First-principles data

PbHgTe2 (R-3m) (at 2 GPa) was studied in optB88-vdW, where its DOS within ~0.2 eV of EF equals 0.362 states/eV per atom and its mean Fermi speed equals 6.714 10⁵ m/s.
CuNiIrRu (Pmm2) (-1% axial strain in the [100] direction) was studied in GGA-PBE, where its DOS within ~0.2 eV of EF equals 1.013 states/eV per atom, its mean Fermi speed equals 3.003 10⁵ m/s and its energy difference ΔE with respect to the unstrained lattice equals 1.630 meV atom⁻¹.
AlGaB2N4 (P3m1) (external pressure of 2 GPa) was studied in GGA-PBEsol, where its DOS within ~0.2 eV of EF equals 0.354 states/eV per atom.
VNb4N5 (R-3m) was studied in SCAN, where its DOS within ~0.2 eV of EF equals 0.522 states/eV per atom.
Within GGA-PBE, BiAg4 (Ccce) is found to have a DOS within ~0.2 eV of EF of 0.324 states/eV per atom.
Zn2Sb (P4/nmm) was studied in LDA (VWN), where its DOS within ~0.2 eV of EF equals 0.362 states/eV per atom.
Within rev-vdW-DF2+U, Al4Eu (I4/mmm) is found to have a DOS within ~0.2 eV of EF of 0.267 states/eV per atom and a largest atomic spin magnetic moment of 6.737 μ_B.
PtNiSi2 (Pmn21) (-0.8% biaxial strain in the (001) plane) was studied in LDA, where its DOS within ~0.2 eV of EF equals 0.280 states/eV per atom, its energy difference ΔE with respect to the unstrained lattice equals 1.740 meV atom⁻¹ and its average in-plane stress (σxx + σyy)/2 (tensile > 0) equals -2.450 GPa.
Within GGA-PBE, Cu6PtRh (P-6m2) (+2% equibiaxial strain in (10-10)) is found to have a DOS within ~0.2 eV of EF of 0.561 states/eV per atom, an energy difference ΔE with respect to the unstrained lattice of 5.053 meV atom⁻¹ and an average in-plane stress (σxx + σyy)/2 (tensile > 0) of 3.271 GPa.
HfC (Fm-3m) (lattice fixed to that of NbC) was studied in LDA, where its DOS within ~0.2 eV of EF equals 0.134 states/eV per atom, its Voigt–Reuss–Hill shear modulus equals 251.0 GPa, its modulus of elasticity (Hill average) equals 624.5 GPa, its C12 equals 166.2 GPa, its C44 equals 196.6 GPa and its speed of sound (shear waves, polycrystal) equals 4.133 km s⁻¹. Measurements on unstrained HfC (B1 NaCl, Fm-3m) find a shear modulus of 195 GPa (298 K) and a C12 of 114 GPa (298 K). Measurements on unstrained HfC (Fm-3m) find a Young's modulus of 480 GPa (ceramic) and a C44 of 180 GPa.
PbNaAs (P42/mmc) was studied in r²SCAN, where its DOS within ~0.2 eV of EF equals 0.227 states/eV per atom.
HgPbSSe (P4/mmm) (lattice fixed to that of PbCdSSe) was studied in AM05, where its DOS within ~0.2 eV of EF equals 0.280 states/eV per atom and its mean Fermi speed equals 6.354 10⁵ m/s.